At the r2SCAN+rVV10 level, Na3Cu8Se8 (space group P-3m1) shows a net spin moment of 0.0 μB per atom. At the r2SCAN+rVV10 level, Rb3SbBrCl5 (space group #1) shows a net spin moment of 0.0 μB per atom. According to PBE, MnHfO3 (space group #148) has a volume per atom of 12 Å³/atom. According to r²SCAN, Mg3WN4 (space group Cmcm) (metal: Mg, start: crystal) (remark: the crystal is unstable) has a cathodic limit vs. Mg of 0.29 V and an oxidative stability limit versus magnesium of 1.01 V. According to PBE, ZrV2B6 (space group P6/mmm) has a net spin moment of 0.0 μB per atom. At the r2SCAN+rVV10 level, Bi2ZnTiO6 (bismuth zinc titanate) (space group #107) shows a volume per atom of 13 Å³/atom. According to PBE, Hf3Co7B2 (space group R-3m) has a formation enthalpy of -0.5 eV atom⁻¹. According to PBE, V2B2As (space group #194) has a calculated bandgap of 0.0 eV. At the r2SCAN+rVV10 level, (NH4)2(Br3)Br (space group #17) shows a volume per atom of 15 Å³/atom. According to r²SCAN, ScAu8 (space group #139) has a bulk elastic modulus of 142 GPa. According to r²SCAN, LiBiP2O7 (space group #1) has a formation enthalpy of -2.2 eV atom⁻¹. According to PBE, NpPd2Si2 (space group #139) has a net spin moment of 0.0 μB per atom. According to r²SCAN, ScMoNi6 (space group #25) has a mass per unit volume of 8.56 g/cm3, a ΔE vs. competing phases of 24 meV per atom, a cohesive energy of 4.90 eV atom⁻¹ and a density of states at the Fermi level of 0.73 per eV per atom. At the r2SCAN+U+rVV10 level, Cs3W2Cl9 (space group #160) shows a volume per atom of 29 Å³/atom. Measurements on Cs3W2Cl9 (P63/mmc) find a volume of 28.83 Å³/atom (diffraction). At the HSE06 level, KAgC2 (space group #123) shows a calculated smallest direct gap of 3.58 eV. At the r²SCAN level, Tl3CrTe3 (space group P63/m) shows a net spin moment of 0.0 μB per atom. At the r2SCAN linear response level, TiOCl (titanium(III) oxychloride) (space group #59) shows an energy width of the spin-wave dispersion from a linear-response (LR) calculation of 106 meV, a paramagnetic Curie temperature θ_p from linear-response theory of -143 K, a spin-wave velocity v_sw from linear-response theory of 49.2 km/s and a Néel temperature in the mean-field approximation (linear response) of 176 K. At the r²SCAN level, CaCo2B2 (space group #66) shows a net spin moment of 0.0 μB per atom. At the LDA level, YAcPdSe2S (space group #63) (compare: mixture) shows a DFT-LDA atomic volume of 22.11 Å³/atom and an energy of formation ΔE_f (DFT-LDA) of -1.809 eV atom⁻¹. At the r²SCAN level, NaCr2O5 (space group #15) shows a net spin moment of 0.4 μB per atom. According to r²SCAN, Mn(IO3)2 (space group P21) has a calculated bandgap of 2.0 eV. At the r²SCAN level, Th2Co11Ni6 (space group #166) shows a maximum on-site magnetic moment of 1.89 μ_B, a volume magnetization μ_0M of 0.97 T, an unsigned degree of spin polarisation at E_F of 59 % and an energy advantage of parallel spin alignment over the best alternative arrangement of 82 meV per magnetic atom. At the HSE06 level, Ag2PdF6 (space group P-31m) shows a calculated bandgap of 2.2 eV. According to r²SCAN, Ag3TaS4 (space group #31) has a mass per unit volume of 5.60 g/cm3, a ΔE vs. competing phases of 5 meV per atom and a cohesive energy of 4.12 eV atom⁻¹. According to r²SCAN, HAsO3 (metaarsenic acid) (space group #1) has a formation enthalpy of -1.2 eV atom⁻¹. At the r2SCAN+D4 level, SOCl2 (thionyl dichloride) (space group #5) shows a net spin moment of 0.0 μB per atom. At the r2SCAN+rVV10 level, PbNb(BF4)F6 (space group #1) shows a volume per atom of 14 Å³/atom. At the HSE06 level, KHfO2F (space group #123) shows a net spin moment of 0.0 μB per atom. At the r²SCAN level, LaRu3Ge2 (space group P6/mmm) shows a mass per unit volume of 9.22 g/cm3, a ΔE vs. competing phases of 151 meV per atom and a density of states at the Fermi level of 0.70 per eV per atom. According to r2SCAN+rVV10, WTeBr4 (space group #79) has a formation enthalpy of -0.4 eV atom⁻¹. According to PBE, Li3MgTaO5 (space group #2) has a mass per unit volume of 5.25 g/cm3, a ΔE vs. competing phases of 19 meV per atom and a cohesive energy of 5.53 eV atom⁻¹. At the r2SCAN+U level, Ca2Fe7O11 (space group #2) shows a net spin moment of 0.0 μB per atom.